Compound; Space group; System; Method; Remark; Ionisation energy [eV]; experiment
orthorhombic RaPbF₆; Cmme, #67; (201) slab; DFT (r2SCAN); -; 8.73; -
cubic Cs₂NdIO₆; Fm3̄m, #225; (100) slab; r2SCAN+rVV10; 4f levels left out; 4.18; -
orthorhombic Ag₂SiSeS₂; Cmc2₁, #36; (100) slab; r2SCAN+rVV10; -; 5.90; -
24R-SiC; R3m; (11-20) surface; DFT (r2SCAN); -; 5.55; SiC (cubic, F-43m): ionisation energy 7 eV (photoemission threshold)
monoclinic ZnAs₂; -; (100) slab; DFT (r2SCAN); -; 4.50; -
WMoO6; P-1; (001) surface; r2SCAN+U; -; 7.85; -
rhombohedral La₃Cu₃BiAs₃; R3c, #161; (112̄0) slab; DFT (r2SCAN); -; 4.38; -
orthorhombic CsSnBi; Cmc2₁, #36; (010) slab; DFT (r2SCAN); -; 1.25; -
triclinic Ca₆Pd₃RhO₁₂; P1̄, #2; (101̄) slab; DFT (r2SCAN); -; 3.51; -
LaBiO2Te; Cmcm; (110) surface; DFT (r2SCAN); -; 4.75; -
TiO2; Pmmn; (001) surface; DFT (r2SCAN); -; 8.69; TiO2 (P42/mnm): ionisation energy 7.36 eV (single crystal, (001) face, photoelectron spectroscopy)
wurtzite AlSb; -; (101̄0) slab; r2SCAN+rVV10; -; 5.05; AlSb (F-43m): ionisation energy 5.2 eV
orthorhombic GdAuTi₂O₆; Pmc2₁, #26; (210) slab; DFT (r2SCAN); -; 6.07; -
delafossite YCuO2; R-3m; (01-12) surface; DFT (r2SCAN); -; 4.57; -
SiTeS; P21/c; (100) surface; r2SCAN+rVV10; -; 5.83; -
rhombohedral MgTi(BO₃)₂; R3̄, #148; (011̄2) slab; r2SCAN+U; -; 7.89; -
rhombohedral NaAgIn₂Se₄; R3̄m, #166; (011̄8) slab; r2SCAN+rVV10; -; 5.27; -
monoclinic Na₂CS₃; C2/c, #15; (102̄) slab; DFT (r2SCAN); -; 5.07; -
orthorhombic NaBaBr₃; Pnma, #62; (001) slab; DFT (r2SCAN); -; 6.79; -
orthorhombic CuAsTeSe; Pnma, #62; (001) slab; r2SCAN+rVV10; -; 4.87; -
tetragonal AgGaAlP₅; I4̄, #82; (110) slab; DFT (r2SCAN); -; 5.19; -
PdS; P42/mmc; (101) surface; DFT (r2SCAN); -; 5.70; -
Ra2GeO4; Pnma; (001) surface; DFT (r2SCAN); -; 3.99; -
WZ AlAs; -; (101̄0) slab; r2SCAN+rVV10; -; 5.60; AlAs (F-43m): ionisation energy 6 eV
Lu3B5O12; Pmna; (001) surface; DFT (r2SCAN); -; 5.96; -
Ba2MoO5; P212121; (010) surface; DFT (r2SCAN); -; 3.95; -
tetragonal MgBeS₂; I4̄2d, #122; (102) slab; DFT (r2SCAN); -; 6.67; -
tetragonal Tb₂MnVO₈; I4̄m2, #119; (100) slab; DFT (r2SCAN); 4f levels left out; 6.23; -
orthorhombic RbAgHgTe₂; Pnma, #62; (001) slab; r2SCAN+rVV10; -; 4.52; -
CsKIn2Sb8; P2; (001) surface; r2SCAN+rVV10; -; 2.48; -
trigonal MgAs₂O₆; P3̄1m, #162; (101̄2) slab; DFT (r2SCAN); -; 7.72; -
orthorhombic ZnAlON; Pna2₁, #33; (110) slab; DFT (r2SCAN); -; 5.46; -